First-principles data

* tetragonal ZrHf3C4 in P4/mmm: DFT-PBE volume 12.7 Å^3/atom
* wurtzite AgBr in P63mc: DFT-PBEsol volume 28.9 Å^3/atom; vs measured: AgBr (Fm-3m): volume = 24.04 Å³/atom (diffraction)
* orthorhombic Ti2LuCsO6 in Amm2, at 3 GPa: SevenNet-l3i5 (machine-learned potential) volume 12.7 Å^3/atom
* Pt5Pd2NiSi8 in Pm, -1.2% uniaxial strain along [010]: DFT-PBE volume 14.9 Å^3/atom